Computed values

At the HSE06 level, Pb4MgS3Se2 [I4mm] (remark: doubtful: the cell's symmetry or starting geometry may have kept it from a lower structure) shows a mean nearest-neighbour (NN) spacing of 2.753 Å. At the vdW-DF3-opt2 level, Sc3CuPd [P2/m] shows a formation energy per atom of -0.39 eV atom⁻¹. According to HSE06, Nb2Co3Cu [R-3m] (remark: without LO-TO splitting) has a top zone-centre optical mode of 406 1/cm. At the SevenNet-l3i5 (machine-learned potential) level, Ti3IrPd2Ge2Si [Amm2] (remark: without LO-TO splitting) shows a top zone-centre optical mode of 357 1/cm. According to r2SCAN, PbSnCdSe3 [P2_1/m] has a formation energy per atom of -0.53 eV atom⁻¹. At the AM05 level, ScHf2TaC4 [P2/m] shows a density of states N(E) averaged over approximately E_F ± 0.2 eV of 0.158 states/eV per atom. At the r2SCAN level, Ca2Pt2In [C2/c] shows a unit cell dimension a of 10.11 Å, a cell length b of 5.685 Å, a c-axis length of 8.145 Å, a calculated density of 8.585 g/cm^3, a mean nearest-neighbour (NN) spacing of 2.803 Å and an interaxial angle β in the conventional cell of 104.6 deg. Experimentally, it has a = 10.043, b = 5.689, c = 8.131 Å (X-ray powder and single-crystal diffraction, on the paper's own axes). According to r2SCAN, InGa2Al3As6 [R3] has a formation energy per atom of -0.52 eV atom⁻¹. According to MACE-MPA-0 (machine-learned potential), BeZnSeTe [Pmm2] (-1% biaxial strain in the (010) plane) has a total energy per atom referenced to zero strain of 1.803 meV/atom and a half-trace of the in-plane stress tensor (compression negative) of -1.246 GPa. At the HSE06+D3 level, InAlS2Se [Cmc2_1] (-1.5% biaxial strain in the (010) plane) shows a calculated E_g of 2.86 eV. At the WC level, LaAu4Sn [F-43m] (remark: doubtful: it includes the strain energy of another functional's geometry) shows a formation energy per atom of -0.49 eV atom⁻¹. At the r2SCAN level, Cu2ZnGeS3Te [P1] (P1 order with 42% unlike pairs) shows a calculated density of 4.949 g/cm^3, a mean nearest-neighbour (NN) spacing of 2.318 Å, a unit cell dimension a of 6.698 Å, a cell length b of 6.732 Å and a c-axis length of 7.735 Å. According to GFN1-xTB (tight binding), Ga2Al5P7 [R3m] has a volume of 21.7 A^3/atom. According to rVV10, C13H17Br2N5O2Pt [P-1] (remark: doubtful) has a conduction-band effective mass of 3.75 m_e. According to TASK, MgCd4S4Te [I-4m2] has a conduction-band effective mass of 0.23 m_e. According to MVS, Fe2B [I4/mcm] (at 3 GPa) has a density of states N(E) averaged over approximately E_F ± 0.2 eV of 0.467 states/eV per atom, a spin polarisation of the electronic states near the Fermi level of -56.41 % and a maximum local spin moment of 2.422 μ_B. When Fe2B (tetragonal CuAl2-type, I4/mcm) at ambient pressure is measured, the ordered moment is 1.9 μB (for Fe). According to r2SCAN, BaNiPb3 [I4mm] has a single-crystal elastic constant C33 of 81.85 GPa, a single-crystal elastic constant C44 of 21.63 GPa, a Poisson's ratio ν_H in the Hill approximation of 0.299, an isotropic aggregate V_P of 2.942 km/s, a polycrystalline transverse sound velocity of 1.574 km/s and a Debye temperature derived from elastic moduli of 172.0 K. According to PBEsol, AuSn2Bi [P4/mmm] has a volume of 24.8 A^3/atom. According to LDA (VWN), Au3Ag [Pmm2] has a Fermi-surface average of v_F of 10.64 10⁵ m/s. According to HSE06, CaF2 (calcium difluoride) [Fm-3m] (+0.5% uniaxial strain along [111]) has a volume of 13.6 A^3/atom. Experimentally, unstrained CaF2 (Fm-3m) has a volume of 13.50 Å³/atom (100 K, diffraction). At the r2SCAN level, BaMg3O4 [Cmmm] shows an orientationally averaged effective hole mass (harmonic average) of 1.056 m_e. According to r2SCAN, ScMnPd4 [F-43m] has a density of states N(E) averaged over approximately E_F ± 0.2 eV of 0.483 states/eV per atom, a spin polarisation of the electronic states near the Fermi level of -19.30 % and a maximum local spin moment of 4.379 μ_B. At the HSE06+D3(BJ) level, WS3 [Pbcn] shows a calculated direct gap E_g,dir of 1.335 eV. At the vdW-DF-C09 level, Cs2BaIrO4 [I-4m2] (remark: not the ground state) shows a calculated E_g of 0.32 eV.